Q: What does GGA-PBEsol give for Ir3Rh (C2/m)?
A: The volume per atom is 13.9 Å³ per atom.

Q: What does LDA give for CsLuCuO3 (Imm2, #44)?
A: The volume per atom is 14.4 Å³ per atom.

Task: estimate the PET-OMAD-S (machine-learned potential) result for K2NiF4-type Sr2MoO4 (at a pressure of 2 GPa).
Answer: volume per atom 13.6 Å³ per atom

Task: estimate the r²SCAN result for TiNbMo2 (Imm2, #44) (+0.8% [100] uniaxial strain).
Answer: volume per atom 16.4 Å³ per atom

Task: estimate the PBE+D3(BJ) result for Se5Te (C2, #5).
Answer: volume per atom 25.6 Å³ per atom

Task: estimate the GGA-PBE result for GeSi3 (P3m1) (-2.4% biaxial strain in the (0001) plane).
Answer: volume per atom 20.3 Å³ per atom

Task: estimate the LDA result for KMgSb (P4/nmm, #129) (-1.5% (110) biaxial strain).
Answer: volume per atom 29.3 Å³ per atom
As measured, unstrained KMgSb (P4/nmm) has a volume of 31.65 Å³/atom (diffraction).

Task: estimate the MACE-MPA-0 (machine-learned potential) result for ordered InGa0.5Al0.5O3 (P-6m2, #187) (-4.5% (0001) biaxial strain).
Answer: volume per atom 11.0 Å³ per atom

Task: estimate the GFN1-xTB (tight binding) result for TaSi3C2Ge2 (P3m1, #156).
Answer: volume per atom 15.3 Å³ per atom

Task: estimate the PET-OMat-S (machine-learned potential) result for magnesium plumbide (Fm-3m, #225) (+0.75% (001) biaxial strain).
Answer: volume per atom 27.8 Å³ per atom
As measured, unstrained Mg2Pb (Fm-3m) has a volume of 26.38 Å³/atom (293 K, diffraction).

Q: What does PET-OMAD-S (machine-learned potential) give for NbV4Si3 (I4/mcm, #140) (+2.4% (001) biaxial strain)?
A: The volume per atom is 13.9 Å³ per atom.

Task: estimate the PBE+D3(BJ) result for ordered In0.75Ga0.25P (P-43m, #215).
Answer: volume per atom 24.4 Å³ per atom

Q: What does r²SCAN give for ordered LaNi4Al0.5Ga0.5 (P-6m2, #187)?
A: The volume per atom is 14.7 Å³ per atom.

Q: What does PBE+D3(BJ) give for zinc selenide (P4/nmm, #129) (+1.5% (001) biaxial strain)?
A: The volume per atom is 21.6 Å³ per atom.
Experiment gives unstrained ZnSe (F-43m) a volume of 22.55 Å³/atom (diffraction).

Task: estimate the GGA-PBE result for Cd2HgS3 (Imm2) (-2.25% biaxial strain in the (001) plane).
Answer: volume per atom 26.2 Å³ per atom

Task: estimate the PET-OMAD-S (machine-learned potential) result for LiSi2N3 (Cmc21, #36).
Answer: volume per atom 9.7 Å³ per atom

Task: estimate the PET-OMat-S (machine-learned potential) result for face-centered cubic strontium.
Answer: volume per atom 54.9 Å³ per atom
Experimentally, it has a volume of 56.32 Å³/atom (diffraction).

Q: What does GGA-PBE give for ZrTi2N3 (Immm, #71)?
A: The volume per atom is 10.5 Å³ per atom.

Task: estimate the MACE-MPA-0 (machine-learned potential) result for cuprous chromite (C2/m, #12) (at a pressure of 20 GPa) (remark: doubtful: it relaxed to a cell whose proportions differ from the given one's by over 8%).
Answer: volume per atom 10.4 Å³ per atom
Experiment gives CuCrO2 (R-3m) at ambient pressure a volume of 10.91 Å³/atom (diffraction).

Q: What does rev-vdW-DF2 give for WReS4 (P-3m1)?
A: The volume per atom is 17.9 Å³ per atom.

Q: What does GGA-PBEsol give for ordered PbZr0.5Ti0.5O3 (P4/mmm, #123) (at a pressure of 1.5 GPa)?
A: The volume per atom is 13.1 Å³ per atom.

Task: estimate the GFN1-xTB (tight binding) result for NbWS4 (Cm, #8).
Answer: volume per atom 16.3 Å³ per atom

Task: estimate the r²SCAN result for bismuth ferrite (R3m, #160).
Answer: volume per atom 12.9 Å³ per atom
As measured, BiFeO3 (R3c) has a volume of 12.36 Å³/atom (296 K, diffraction).

Task: estimate the rigid-ion Morse (force field) result for B8 barium oxide.
Answer: volume per atom 20.9 Å³ per atom